Calculated properties

Within r2SCAN, BeZn2Te3 [P3m1] is found to have a cell volume per atom of 26.6 Å³ per atom. La2Se2Po [C2/m, #12] was studied in PBEsol, where its cell volume per atom equals 32.3 Å³ per atom. CsLi2F3 [I4/mmm] was studied in SevenNet-l3i5 (machine-learned potential), where its cell volume per atom equals 14.2 Å³ per atom. Cs2SrI3Cl [Immm, #71] was studied in PET-MAD-S 1.6 (machine-learned potential), where its cell volume per atom equals 50.7 Å³ per atom. Within rVV10, TlAlSSe [Pm, #6] is found to have a cell volume per atom of 27.4 Å³ per atom. Within r2SCAN, Cs4Mg2Zn2As3P [Fmm2, #42] is found to have a cell volume per atom of 29.4 Å³ per atom. Within MACE-MPA-0 (machine-learned potential), GaAlNSb [Pmn21] (remark: doubtful: it relaxed to a cell whose proportions differ from the given one's by over 8%) is found to have a cell volume per atom of 19.9 Å³ per atom. Ta2S5 [C2/c, #15] was studied in PBEsol, where its cell volume per atom equals 20.5 Å³ per atom. Within PET-OMat-S (machine-learned potential), Ga2Al2NSb3 [Cm, #8] is found to have a cell volume per atom of 24.0 Å³ per atom. Li2ClBr [P-4m2] (at 0.5 GPa) was studied in r2SCAN+D3(BJ), where its cell volume per atom equals 21.6 Å³ per atom. MgIr3 [Imm2, #44] (at 6 GPa) was studied in LDA, where its cell volume per atom equals 13.7 Å³ per atom. Within AM05, MoP [Cmcm] is found to have a cell volume per atom of 13.6 Å³ per atom. Experiment gives MoP (P-6m2) a volume of 14.35 Å³/atom (diffraction). MgHfO3 [R3c] was studied in PBEsol, where its cell volume per atom equals 11.2 Å³ per atom. Within PET-MAD-S 1.6 (machine-learned potential), Mg6ZnO7 [R-3m, #166] is found to have a cell volume per atom of 9.4 Å³ per atom. CoNi2 [I4/mmm, #139] ((001)-plane biaxial strain: -0.5%) was studied in optB88-vdW, where its cell volume per atom equals 10.7 Å³ per atom. Within HSE06, Y4Au3Cd [P4/mmm, #123] is found to have a cell volume per atom of 23.9 Å³ per atom. Ca2GeSi [Amm2, #38] was studied in r2SCAN-L, where its cell volume per atom equals 23.8 Å³ per atom. Sr2Ag [Pnnm, #58] (at 2 GPa) was studied in HSE06, where its cell volume per atom equals 40.7 Å³ per atom. matlockite-type SrFBr [P4/nmm] was studied in vdW-DF-C09, where its cell volume per atom equals 21.4 Å³ per atom. Within PET-OMat-S (machine-learned potential), La2Pd2SiAs [P-6m2] (at 2 GPa) is found to have a cell volume per atom of 22.1 Å³ per atom. Within r2SCAN, AuCuHgSiS4 [I-4, #82] is found to have a cell volume per atom of 20.5 Å³ per atom. K2Na2TiTe4 [C222, #21] was studied in PBEsol, where its cell volume per atom equals 39.1 Å³ per atom. NbNi2Si2 [I4/mmm, #139] was studied in HSE06, where its cell volume per atom equals 12.6 Å³ per atom. Within HSE06, Heusler MnPd2In is found to have a cell volume per atom of 16.5 Å³ per atom. CdZn3Hg2S5Se [Cm, #8] ((001)-plane biaxial strain: +1.2%) was studied in PET-MAD-S 1.6+D3(BJ) (machine-learned potential), where its cell volume per atom equals 22.9 Å³ per atom. Zn2Mg2SeTe3 [R3m, #160] (uniaxial strain ∥ [11-20]: +2%) was studied in PET-MAD-S 1.6 (machine-learned potential), where its cell volume per atom equals 29.5 Å³ per atom. Within PBEsol, AlSb [P4_2/mnm, #136] is found to have a cell volume per atom of 30.7 Å³ per atom. As measured, AlSb (F-43m) has a volume of 28.86 Å³/atom (diffraction). Within HSE06, MnCo2Ge [Fm-3m] (-0.8% uniaxial strain along [111]) is found to have a cell volume per atom of 11.7 Å³ per atom. Within r2SCAN, Sr2Sn4SbAs3 [Cm] is found to have a cell volume per atom of 29.2 Å³ per atom. Lu2BiAsO8 [C2, #5] ((001)-plane biaxial strain: +1.2%) was studied in PBEsol (remark: doubtful: the cells may differ in a second way, such as a distortion that only some of them made, so their differences needn't come from the stated change), where its cell volume per atom equals 12.1 Å³ per atom. Within r2SCAN, Si3GeN4O2 [P1, #1] is found to have a cell volume per atom of 12.3 Å³ per atom. Within PET-OMat-S (machine-learned potential), YNi2GeSb [I4mm, #107] is found to have a cell volume per atom of 17.9 Å³ per atom.